Computed values

SCAN run on B1 cadmium(II) selenide finished: atomic volume = 23 Å3/atom; vs experiment: CdSe (P63mc): volume 28.05 Å³/atom (diffraction)
MS-PBEl run on Si2N2O in Cmc21 finished: calculated lowest direct bandgap = 5.545 eV
PET-OMat-S (machine-learned potential) run on MgTiCu4In2 in P4/mmm finished: ΔHf = -0.1 eV/atom
hybrid DFT (HSE06) run on Lu3CuAg2O6 in C2/m finished: density = 8.062 g/cm³, mean nearest-neighbour (NN) spacing = 2.040 angstrom, cell parameter a = 5.957 angstrom, unit-cell edge length b = 10.29 angstrom, c-axis length = 6.359 angstrom, angle β between the conventional lattice vectors a and c = 108.0 deg
DFT (r2SCAN) run on Hf₂ZrPt₃Ni₃Zn₃ in Imm2 finished: density = 12.85 g/cm³, mean nearest-neighbour (NN) spacing = 2.688 angstrom, cell parameter a = 4.399 angstrom, unit-cell edge length b = 13.21 angstrom, c-axis length = 6.254 angstrom, average distance from Hf to its 8 nearest neighbors = 2.691 angstrom
DFT (r2SCAN) run on Pb₂SnS₃ in Immm, +1.5% biaxial strain in the (010) plane finished: strain-induced change in total energy = 5.267 meV atom⁻¹, average in-plane stress (σxx + σyy)/2 (tensile > 0) = 2.078 GPa
hybrid DFT (HSE06) run on YGeBi in Cmcm finished: calculated bandgap = 0.0 eV
r2SCAN+SOC run on RbKBaSnI₆ in R3 finished: electron band mass = 0.96 m0
DFT (r2SCAN) run on ordered In₀.₅Ga₀.₅P₀.₇₅As₀.₂₅ in R3m finished: cell parameter a = 4.047 angstrom, c-axis length = 39.94 angstrom, density = 4.723 g/cm³, mean nearest-neighbour (NN) spacing = 2.439 angstrom
PET-MAD-S 1.6 (machine-learned potential) run on ordered Ga₀.₂₅Al₀.₇₅Sb₀.₅As₀.₅ in Pmm2 finished: polycrystalline longitudinal sound velocity = 4.862 km/s, S-wave velocity of the polycrystalline material = 2.776 km/s, Debye characteristic temperature from elastic data = 309.9 K
DFT-LDA run on Al2B3As3Sb2 in Imm2, at 4 GPa finished: calculated bandgap = 0.0 eV
evGW@r2SCAN run on Zr₃SSe₅ in P3m1 finished: calculated bandgap = 1.2 eV
HSE12s run on IrAgCu₃ in Cm, +3.6% biaxial strain in the (001) plane finished: strain-induced change in total energy = 30.11 meV atom⁻¹, average in-plane stress (σxx + σyy)/2 (tensile > 0) = 8.868 GPa
hybrid DFT (HSE06) run on MoSnO₄ in P2₁3 finished: calculated lowest direct bandgap = 3.970 eV
DFT (PBEsol) run on Mg2CdZn2Te5 in I-4m2 finished: atomic volume = 31 Å3/atom
r2SCAN+D3(BJ) run on Bi₃SbSe₂Te₄ in R3m, -0.75% uniaxial strain along [1-100] finished: cell parameter a = 4.262 angstrom, c-axis length = 61.02 angstrom, density = 7.319 g/cm³, mean nearest-neighbour (NN) spacing = 2.993 angstrom, shortest center-to-vertex distance in the Bi coordination polyhedron = 2.877 angstrom, maximum distance from Bi to its first-shell neighbors = 3.263 angstrom
DD-RSH-CAM run on YScIn2N4 in Pmm2, -3% uniaxial strain along [001], other dimensions held finished: calculated lowest direct bandgap = 2.969 eV
DFT (PBEsol) run on Ga2AlAsS3 in Cm finished: atomic volume = 22 Å3/atom
r2SCAN-L run on Cd₄Zn₂Se₅Te in Cm finished: electron band mass = 0.10 m0
hybrid DFT (HSE06) run on ScSbCo2O6 in R3 (remark: not the ground state) finished: calculated bandgap = 3.7 eV
PET-MAD-S 1.6 (machine-learned potential) run on Ta4AlSi in I422 finished: atomic volume = 16 Å3/atom
DFT (PBEsol) run on Li₂HgSnSeTe₃ in Cm, +2.4% uniaxial strain along [010], other dimensions held finished: minimum optical phonon frequency ω_min at the Γ point (imaginary modes negative) = 32.73 cm^-1
BEEF-vdW run on Al₂S₂Se in Imm2 finished: mh* (harmonic average over directions) = 0.866 m0
hybrid DFT (HSE06) run on In3P2Sb in I-4m2 finished: calculated lowest direct bandgap = 0.627 eV